compound, space group, system, experimental value, functional, remark, result
KH₂N, P2₁2₁2, -, KH2N (P21/m): volume = 13.86 Å³/atom (diffraction), PET-OMAD-S (machine-learned potential), -, volume per atom 13 Å^3/atom
Ge₉S₉AsSe₈, -, "2D sheet, near configuration", -, DFT (r2SCAN), doubtful: the cell's symmetry or starting geometry may have kept it from a lower structure, binding energy E_b of the defect pair (negative for attraction) -1.970 eV